Crystal  Space group  System  Method  Remark  Result
Mg₅In₂Ga  No. 140  pH: 7  a Pourbaix diagram (r²SCAN, with tabulated energies of ions and oxides)  -  driving force to decompose in water at pH 7 and 0 V 2.90 eV per atom; share of its atoms other than O and H that dissolve or leave as gas at pH 7 and 0 V 62 %; volume of the solids with oxygen that it turns into at pH 7 and 0 V, over its own 0.9
Cs₂SnI₂Cl₄  No. 139  -  HSEsol  -  computed least direct gap 2.38 eV; computed band gap with spin-orbit coupling 2.13 eV; density 4.08 g/cm³; energy above competing phases 18 meV/atom
MgBe2S3  P-4m2  -  DFT-HSE06  -  computed least direct gap 4.06 eV; density 2.28 g/cm³; energy above competing phases 74 meV/atom
Cu₄ZnTa₃O₁₂  No. 146  temperature: 300  r²SCAN+U  without scattering by spins  lattice thermal conductivity in its best direction at 300 K by the Boltzmann equation in r2SCAN+U 2.82 W/(m K); mean lattice thermal conductivity with one isotope of each element at 300 K by the Boltzmann equation in r2SCAN+U 2.58 W/(m K); lattice thermal conductivity along a at 300 K by the Boltzmann equation in r2SCAN+U 2.44 W/(m K); lattice thermal conductivity along b at 300 K by the Boltzmann equation in r2SCAN+U 2.44 W/(m K); lattice thermal conductivity along c at 300 K by the Boltzmann equation in r2SCAN+U 2.82 W/(m K)
LiSrAlSb₂  No. 156  (11-20) surface  DFT-r2SCAN  -  ionization potential 3.97 eV
hexagonal YGaO₃  No. 185  -  DFT-HSE06  -  computed least direct gap 4.76 eV
Mg₂NbO₂F₃  No. 6  -  DFT-r2SCAN  -  formation energy -3.31 eV/atom
CsHgScSeS₂  No. 63  -  HSEsol  -  electronic permittivity 5.48; lowest optical vibration at Γ 27 cm⁻¹; highest vibration at Γ, with the longitudinal shift 339 cm⁻¹
Sr₃LaTi₄N₈  No. 35  -  DFT-r2SCAN  -  density 5.11 g/cm³; energy above competing phases 26 meV/atom; cohesive energy 5.76 eV/atom; states at Fermi level 0.25 per eV per atom
delafossite CuScO₂  No. 166  temperature: 300, mass of: Cu, mass: 10.0  Boltzmann equation in r²SCAN+U, with Cu's mass set to 10  -  mean lattice thermal conductivity at 300 K by the Boltzmann equation in r2SCAN+U, with one element's mass changed 30.16 W/(m K); lattice thermal conductivity in its best direction at 300 K by the Boltzmann equation in r2SCAN+U, with one element's mass changed 35.15 W/(m K); lattice thermal conductivity in its worst direction at 300 K by the Boltzmann equation in r2SCAN+U, with one element's mass changed 27.67 W/(m K); ratio of the best direction's lattice thermal conductivity to the worst's at 300 K by the Boltzmann equation in r2SCAN+U, with one element's mass changed 1.27; mean lattice thermal conductivity with one isotope of each element at 300 K by the Boltzmann equation in r2SCAN+U, with one element's mass changed 30.24 W/(m K); mean width of the phonons, as a share of their frequency, at 300 K by the Boltzmann equation in r2SCAN+U, with one element's mass changed 1.24 %
Cr₃SnS₈  No. 166  -  DFT-r2SCAN  -  formation energy -0.65 eV/atom
alpha-Sr₂VO₄  No. 139  double counting: following, bands: r2scan, kelvin: 600  r²SCAN+DMFT at 600 K  with mostly assumed scattering  paramagnet's electronic thermal conductivity at 600 K by DMFT 4.9 W/(m K)
KGeB₃  No. 166  -  r²SCAN, from the elastic constants  -  longitudinal sound speed of a polycrystal 7.41 km/s; shear sound speed of a polycrystal 4.69 km/s; Debye temperature from the elastic constants 638 K
K₆NaMg₇H₈F₁₃  No. 99  -  TASK  -  computed excess of the least direct gap over the band gap in TASK 0.79 eV
Zr₃Si₂  No. 127  -  DFT-r2SCAN  -  volume 18.7 Å³/atom
ThPaGeTe  No. 129  -  DFT-r2SCAN  -  largest atomic moment 1.41 μB; magnetisation 0.28 T; size of the spin polarisation at Fermi level 58 %; lead of parallel spins over the best other order 11 meV per magnetic atom